First-principles data

crystal	symmetry	case	method	remark	result	measured
CaPtH₄	-	(001) thin film, with a thickness of about 10 Å, orientation given in the ordered crystal's own axes	HSE12	-	IP 6.98 eV	-
HfTiSnS6	Cm	-	rev-vdW-DF2	-	lowest photon energy hν with α ≥ 10 μm⁻¹ 1.306 eV; reflectivity R(λ = 589 nm) 38.41 %; optical constant n at 589 nm 3.316; k at 589 nm 1.705; optical constant n at 193 nm 2.038; k at 193 nm 2.088	-
Mo₇Ag	P4/mmm	neutral Ag antisite on the Mo site (Ag_Mo) (site 3 of 3), supercell of 32 atoms	HSE06	-	average DOS within approximately ±0.4 eV of the Fermi level 0.646 states/eV per atom	-
moissanite-6H (silicon carbide)	-	substitutional Mo impurity at the Si site (Mo_Si) (site 1 of 3), x_Mo = 4.17%	HSE06	doubtful	computed widest DOS gap near the Fermi level EF 0.931 eV	undoped SiC (6H, P63mc): band gap = 3.0 eV (UV-Vis-NIR transmission)
K2HTiF7	P21/m	S substituting for F (site 2 of 5), 1 in 28	HSE06	-	a-axis length 6.238 Å; length of lattice vector b 6.045 Å; lattice parameter c 9.607 Å; avg. dopant–NN distance 1.924 Å; relative change in mean atomic volume 4.950 %	-
RuP₃(0 0 1) surface	P1̄	3.6 Å thick layer	r2SCAN+D3(BJ)	-	work function 5.20 eV	-
beta-GaS	P63/mmc	Zr substituting for Ga, 1 in 16	r2SCAN+D3(BJ)	-	net magnetic moment of the simulation cell (spin only) 1 μ_B; largest on-site spin moment 0.398 μ_B	-
Pd₇SnP₂Te₂	I4/mmm	substitutional Cl impurity at the Te site (Cl_Te), 1-in-4 replacement	mBEEF	doubtful: the average over energy may be far from the value at the Fermi level itself, and can even change the other way	average DOS within approximately ±0.4 eV of the Fermi level 0.379 states/eV per atom	-
TiRh₄Zn₂Al	P4/mmm	substitutional Hf impurity at the Ti site (Hf_Ti), 1-in-4 replacement	r2SCAN	-	average DOS within approximately ±0.4 eV of the Fermi level 0.239 states/eV per atom	-
Bi2Sb4Se4Te5	P1	neutral Sb vacancy (site 2 of 4), 30-atom cell, from the pure elements	LDA	doubtful: it includes the strain energy of another functional's geometry	E_form 1.99 eV	-
Rb₂SeF₄Br₂	I4/mmm	neutral Br vacancy (V_Br), supercell of 36 atoms	r2SCAN	-	mean radial displacement of the defect's first coordination shell (positive outward) -0.169 Å; greatest distance moved by any host atom 0.169 Å	-
Mg₂LaPt₂(1 0 0) surface	I4/mmm	4.1 Å thick layer	N12	-	work function 3.16 eV	-